Calculated properties

PdNi9Al2 (P4/mmm), -1% biaxial strain in the (001) plane by WC → density of states within about 0.4 eV of the Fermi level 1.142 states/eV per atom, spin polarisation near the Fermi level -32.77 %, largest spin moment on one atom 0.483 μB
Co5Pd3 (No. 187), -0.5% strain applied along the [0001] axis by DFT-PBE → mean transverse strain 0.138 %
hexagonal diamond elemental silicon, (10-10) plane strained biaxially by +1% by DFT (LDA) (remark: doubtful: the gap is so narrow that the bands may be inverted) → hole mass (harmonic mean over directions) 0.264 m_e; vs expt.: unstrained Si (Fd-3m): hole mass = 0.5 m_e (density-of-states)
BaSrSnPbO6 (No. 25) by SevenNet-0 (machine-learned potential) (remark: without LO-TO splitting) → highest zone-center phonon 677 cm⁻¹
FeSb2 (Pnnm), -2.25% biaxial strain in the (010) plane, other dimensions held by DFT-PBE (remark: doubtful) → density of states within about 0.2 eV of the Fermi level 0.362 states/eV per atom
SiGe (P-3m1), +1.6% biaxial strain in the (11-20) plane by PET-OMat-S (machine-learned potential) (remark: without LO-TO splitting) → highest zone-center phonon 462 cm⁻¹; vs expt.: Si0.5Ge0.5 (diamond-type random alloy, Fd-3m): highest zone-centre phonon = 490 cm⁻¹ (film, 300 K, Raman scattering)
TaSbO5 (Cmcm) by DFT-PBE → density 4.884 g/cm³, mean distance to the nearest neighbour 1.902 Å, lattice constant a 7.495 Å, lattice constant b 9.284 Å, lattice constant c 7.479 Å, mean distance from the Sb site to its 5 nearest neighbours 1.907 Å
cubic rubidium tribromoplumbate (No. 221), same cell size and shape as CsPbBr3 by DFT-r2SCAN → hole mass (harmonic mean over directions) 0.178 m_e